Calculations on a neutral Sb-on-P antisite (site 5 of 7) in In7GaP7Sb (Cm) (32-atom cell) with PBE0-1/3 yield a theoretical largest gap near E_F of 1.681 eV and a theoretical E_gap (HOMO-LUMO) of 1.681 eV.
Calculations on cadmium mercury zinc telluride (CdHg2ZnTe4) (P1) with r²SCAN+D3(BJ) yield a theoretical largest gap near E_F of 0.400 eV and a theoretical E_gap (HOMO-LUMO) of 0.400 eV.
Calculations on a neutral Sn antisite on the Ge site (next to 1 Si and 3 Sn) in Sn3GeSi2 (Cm) (36-site supercell) with B1WC yield a theoretical largest gap near E_F of 0.909 eV and a theoretical E_gap (HOMO-LUMO) of 0.909 eV.
Measurements on AgInTe2 (I-42d) find a band gap of 1.03 eV. With mTASK, we obtain for silver indium telluride (AgInTe2) (I-42d) a theoretical largest gap near E_F of 0.983 eV and a theoretical E_gap (HOMO-LUMO) of 0.983 eV.
With HSE06, we obtain for a neutral S vacancy (site 2 of 3) in Zn8S3Se3Te2 (P3m1) (48-site supercell) a theoretical largest gap near E_F of 1.190 eV and a theoretical E_gap (HOMO-LUMO) of 1.190 eV.
With HISS, we obtain for a neutral Au antisite on the I site in AuSr4N2I (R-3m) (32-site supercell) a theoretical largest gap near E_F of 1.521 eV and a theoretical E_gap (HOMO-LUMO) of 1.521 eV.
Calculations on a neutral H interstitial in Sr3Bi2 (R-3c) (30-atom cell) with r²SCAN yield a theoretical largest gap near E_F of 0.562 eV and a theoretical E_gap (HOMO-LUMO) of 0.317 eV.
With vdW-DF-cx, we obtain for monoclinic TaLaO4 a theoretical largest gap near E_F of 3.518 eV and a theoretical E_gap (HOMO-LUMO) of 3.518 eV.
Calculations on a neutral Cd vacancy (site 6 of 6) in Cd6SSe2Te3 (Cm) (36-site supercell) with HSE06 (remark: doubtful: the run may have ended in a false, metastable or unconverged electronic or spin state) yield a theoretical largest gap near E_F of 1.391 eV and a theoretical E_gap (HOMO-LUMO) of 0.000 eV.
With HSE06, we obtain for CuHg2GaTe4 (I-4) a theoretical largest gap near E_F of 0.622 eV and a theoretical E_gap (HOMO-LUMO) of 0.622 eV.
Calculations on Ru4Ge3Si3 (C2) with HSE06 yield a theoretical largest gap near E_F of 0.788 eV and a theoretical E_gap (HOMO-LUMO) of 0.788 eV.
With r²SCAN+D4, we obtain for GaIn3P2As2 (Fmm2) a theoretical largest gap near E_F of 0.678 eV and a theoretical E_gap (HOMO-LUMO) of 0.678 eV.
With HSE06, we obtain for a neutral Sc vacancy (site 1 of 3) in yttrium scandium nitride (YSc6N7) (Immm) (28-site supercell) a theoretical largest gap near E_F of 1.378 eV and a theoretical E_gap (HOMO-LUMO) of 0.000 eV.
Calculations on Sb substituting for Nb in KNbO3 (P4mm) (12.5% Sb) with HSE06 (remark: doubtful: the cells may differ in a second way, such as a distortion that only some of them made, so their differences needn't come from the stated change) yield a theoretical largest gap near E_F of 3.740 eV and a theoretical E_gap (HOMO-LUMO) of 3.740 eV.
With HISS, we obtain for LaLu2TaO7 (Cmcm) a theoretical largest gap near E_F of 6.000 eV and a theoretical E_gap (HOMO-LUMO) of 6.000 eV.
With HSE12s, we obtain for a Cl-on-Br substitution in KHBr2 (I4/mcm) (site fraction 1/16) a theoretical largest gap near E_F of 5.552 eV and a theoretical E_gap (HOMO-LUMO) of 5.552 eV.